First-principles data

Task: estimate the r2SCAN result for La5Cu4Al intermetallic [P4/mmm] (remark: doubtful).
Answer: density of states within about 0.2 eV of the Fermi energy 0.677 states/eV per atom

Q: What does MACE-MPA-0+D3(BJ) (machine-learned potential) give for W3MoSe4Te4 [Cm]?
A: The V/N is 22.8 Å3/atom.

Task: estimate the HSE06 result for TiTa2Mo intermetallic [Immm].
Answer: density of states within about 0.2 eV of the Fermi energy 0.793 states/eV per atom and Fermi-surface average of v_F 4.898 10⁵ m/s

Task: estimate the LDA result for NiPdZn10 [Imm2] (+2.25% uniaxial strain along [010], other dimensions held).
Answer: density of states within about 0.4 eV of the Fermi energy 0.286 states/eV per atom

Task: estimate the PBEsol result for Ag2ZnS2 [P21/c].
Answer: m_e* 0.14 m0

Q: What does PBEsol give for Bi2Al3P3S3 [Pmm2] (in the unit cell of In2Al3P3S3)?
A: The density of states within about 0.4 eV of the Fermi energy is 0.194 states/eV per atom.

Task: estimate the r2SCAN result for Ta2NbMo3 intermetallic [I4/mmm] ((001) biaxial strain, ε = -0.75%).
Answer: ε_zz (z normal to the (001) plane) 0.604 %

Q: What does PET-OMat-S (machine-learned potential) give for Zr2BC [Cmcm]?
A: The incompressibility is 184 GPa.

Task: estimate the r2SCAN result for AlB5N6 [P3m1] ((10-10) biaxial strain, ε = -1.2%).
Answer: c-axis length 12.99 angstrom, mass per unit volume 3.514 g/cm³, average nearest-neighbor distance 1.560 angstrom, minimum first-shell coordination distance d_min of N 1.513 angstrom, d_max from N to its first coordination shell 1.622 angstrom and ε_zz (z normal to the (10-10) plane) 0.367 %

Task: estimate the PBEsol result for Ti2AuAg intermetallic [Pmma].
Answer: density of states within about 0.2 eV of the Fermi energy 0.559 states/eV per atom

Q: What does WC give for Ge2OF2 [P42/nmc]?
A: The m_e* is 1.15 m0.

Task: estimate the r2SCAN result for ScInPbI6 (scandium indium lead iodide) [P312].
Answer: formation enthalpy -1.15 eV atom⁻¹

In the lab, Lu2Si2O7 (C2/m) shows an optical gap of 7.15 eV (10 K, exciton peak in synchrotron VUV luminescence excitation).
Task: estimate the B3LYP result for Lu2Si2O7 [Fd-3m].
Answer: computed band gap 7.29 eV

Task: estimate the TM result for 6R-tantalum(IV) sulfide (sheared by +3.6% between the [11-20] and [0001] axes).
Answer: density of states within about 0.2 eV of the Fermi energy 0.576 states/eV per atom

Task: estimate the r2SCAN result for MgNi2Te3 (magnesium nickel telluride) [P6322].
Answer: density of states within about 0.4 eV of the Fermi energy 0.583 states/eV per atom

Task: estimate the PBEsol result for In5AlGa2PAs7 [Pm] (biaxially strained by -4.5% in the (100) plane, cell otherwise fixed) (remark: doubtful: the gap is so narrow that the bands may be inverted).
Answer: hole effective mass (harmonic mean over directions) 0.077 m0

Task: estimate the PBEsol result for MnCoPd2Ni2 intermetallic [P2/m].
Answer: incompressibility 185 GPa

Task: estimate the rSCAN result for Mg2Zn3Se3Te2 [Cm].
Answer: computed lowest direct band-gap energy E_dir 1.907 eV

Q: What does PET-OMat-S (machine-learned potential) give for Ta2NbB4 (tantalum niobium boride) [Immm] (remark: without LO-TO splitting)?
A: The top zone-centre optical mode is 753 cm^-1.

Q: What does MS1 give for TiZr2C2 (titanium zirconium carbide) [Immm] ((001) biaxial strain, ε = +1%)?
A: The density of states within about 0.2 eV of the Fermi energy is 0.499 states/eV per atom.

Q: What does HSE06 give for InAl4BP6 [Cm]?
A: The computed band gap is 1.56 eV.

Task: estimate the HSE06 result for Ag6AsPSe8 [Pm] (remark: doubtful: the cells may differ in a second way, such as a distortion that only some of them made, so their differences needn't come from the stated change).
Answer: computed lowest direct band-gap energy E_dir 1.196 eV

Q: What does HSE06 give for Mg2Hg3ZnS6 (magnesium mercury zinc sulfide) [P3m1] (under 0.5 GPa pressure)?
A: The a is 4.063 angstrom, the c-axis length is 19.88 angstrom, the mass per unit volume is 5.304 g/cm³, the average nearest-neighbor distance is 2.461 angstrom, the minimum first-shell coordination distance d_min of Hg is 2.533 angstrom and the d_max from Hg to its first coordination shell is 2.547 angstrom.

Task: estimate the r2SCAN result for AgAu3O4 (silver gold oxide) [P-1] (P-1-ordered, unlike-pair fraction 46%).
Answer: V/N 15.7 Å3/atom